Calculated properties

[WC] TiVCN (P3m1): formation energy = -1.18 eV per atom
[Tersoff (force field)] SiC7 (No. 215): volume = 6.7 Å³ per atom
[PET-OMAD-S (machine-learned potential)] PdIn (No. 221): bulk modulus = 126 GPa
[WC] Heusler ZrCu2Al (Fm-3m): formation energy = -0.39 eV per atom
[LDA] L12 ScAl3: density of states within about 0.2 eV of the Fermi level = 0.315 states/eV per atom, mean Fermi velocity = 7.357 10⁵ m/s
[PBEsol] hcp Pb (No. 194): density of states within about 0.2 eV of the Fermi level = 0.545 states/eV per atom, mean Fermi velocity = 10.49 10⁵ m/s, shear modulus (Hill average) = 11.30 GPa, Young's modulus (Hill average) = 31.38 GPa, elastic constant C11 = 71.26 GPa, elastic constant C12 = 43.37 GPa [experiment: Pb (Fm-3m): shear modulus 5.5 GPa (typical value), Young's modulus 15.8 GPa]
[r²SCAN] TiTaCN (No. 123) (remark: without LO-TO splitting): highest zone-center phonon frequency = 615 cm⁻¹
[BLYP] C54 TiSi2, -2% biaxial strain in the (001) plane: density of states within about 0.2 eV of the Fermi level = 0.394 states/eV per atom, energy relative to the unstrained cell = 10.30 meV/atom, mean in-plane stress, positive in tension = -5.662 GPa
[r²SCAN] FeAs2 (Pnnm): volume = 15.0 Å³ per atom [experiment: volume 15.19 Å³/atom (diffraction)]
[PET-OMAD-S (machine-learned potential)] AlB2-type VB2 (P6/mmm), +1.5% uniaxial strain along [11-20]: energy relative to the unstrained cell = 3.244 meV/atom, uniaxial stress, positive in tension = 8.732 GPa
[PBEsol] Sr6SnPbO2 (No. 225): shear modulus (Hill average) = 38.46 GPa, Young's modulus (Hill average) = 90.92 GPa, highest zone-centre vibration of the computed cell = 321.3 cm⁻¹, energy of mixing from Sr3PbO and Sr3SnO in the Pm-3m structure = 0.263 meV/atom, Poisson's ratio (Hill average) = 0.182, longitudinal speed of sound in a polycrystal = 4.244 km/s
[r²SCAN] rocksalt KF: calculated band gap = 6.91 eV [experiment: band gap 10.8 eV]
[SevenNet-l3i5 (machine-learned potential)] Cu2ZnO3 (No. 164): lowest optical phonon at the zone centre (negative if imaginary) = -177.4 cm⁻¹
[PET-OMAD-S (machine-learned potential)] K4H3Br (No. 221): volume = 28.1 Å³ per atom
[PBEsol] AlIn2N2P (No. 119) (remark: doubtful): density of states within about 0.2 eV of the Fermi level = 0.043 states/eV per atom
[PBEsol] AlB2-type YB2 (No. 191), at 3 GPa: resistivity times mean free path, ρλ (in the basal plane) = 10.02 10⁻¹⁶ Ω m², resistivity times mean free path, ρλ (along c) = 14.09 10⁻¹⁶ Ω m²
[PBE+D3(BJ)] Ag (Fm-3m), -2% biaxial strain in the (001) plane: resistivity times mean free path, ρλ (in the basal plane) = 8.403 10⁻¹⁶ Ω m², resistivity times mean free path, ρλ (along c) = 8.329 10⁻¹⁶ Ω m², mean in-plane stress, positive in tension = -1.892 GPa
[PET-OMAD-S (machine-learned potential)] TaP (No. 109), at 4 GPa: shear modulus (Hill average) = 113.5 GPa, Young's modulus (Hill average) = 290.2 GPa, elastic constant C11 = 360.1 GPa, elastic constant C12 = 185.7 GPa, elastic constant C13 = 152.4 GPa, elastic constant C33 = 290.0 GPa
[PBEsol] TaWMoP3 (P-6): resistivity at 300 K = 18.1 μΩ cm
[PBEsol] NbCu (No. 194): volume = 16.0 Å³ per atom
[PBE+U] delafossite LaCuO2, at 8 GPa: volume = 17.4 Å³ per atom [experiment: LaCuO2 (R-3m) at ambient pressure: volume 18.10 Å³/atom (diffraction)]
[PET-OMAD-S (machine-learned potential)] SrZnSbF (No. 129): lowest optical phonon at the zone centre (negative if imaginary) = 52.96 cm⁻¹
[GW (G₀W₀@PBE)] marshite (CuI): calculated band gap = 1.78 eV [experiment: band gap 2.95 eV (298 K)]
[PBEsol] Ru2IrNi (P3m1): formation energy = 0.03 eV per atom
[rev-vdW-DF2] ZrGeSb (No. 129), on the lattice of TiGeSb: density of states within about 0.2 eV of the Fermi level = 0.311 states/eV per atom
[LDA] ordered Hf0.75Ti0.25N (No. 221): density of states within about 0.2 eV of the Fermi level = 0.367 states/eV per atom
[PBEsol] Ba2PI (No. 166) (remark: doubtful): static dielectric constant = 13.8
[PET-OMAD-S (machine-learned potential)] Ru, at 4.5 GPa (remark: without LO-TO splitting): highest zone-center phonon frequency = 264 cm⁻¹
[LDA] Heusler YAu2In: formation energy = -0.77 eV per atom
[PBEsol] fcc Ca (Fm-3m), at 1.5 GPa: mean Fermi velocity = 3.293 10⁵ m/s, shear modulus (Hill average) = 7.97 GPa, Young's modulus (Hill average) = 21.35 GPa, elastic constant C11 = 26.89 GPa, elastic constant C12 = 19.85 GPa, elastic constant C44 = 13.64 GPa [experiment: Ca (FCC, Fm-3m) at ambient pressure: Young's modulus 20.7 GPa (298 K); Ca (Fm-3m) at ambient pressure: shear modulus 7.38 GPa (348 K), C11 27.8 GPa (inelastic neutron scattering), C12 16 GPa (single crystal), C44 16 GPa]
[r²SCAN] Ta3HfC4 (Pm-3m): lowest optical phonon at the zone centre (negative if imaginary) = 150.5 cm⁻¹
[PBE+D4] bct In, +1.5% biaxial strain in the (110) plane: density of states within about 0.2 eV of the Fermi level = 0.431 states/eV per atom, mean Fermi velocity = 15.27 10⁵ m/s, Drude plasma energy (mean over directions) = 10.39 eV, resistivity times mean free path, ρλ (mean over directions) = 7.367 10⁻¹⁶ Ω m², mean in-plane stress, positive in tension = -0.152 GPa [experiment: unstrained In (I4/mmm): plasma energy 10.9 eV (unrestricted Drude plus two-Lorentz fit)]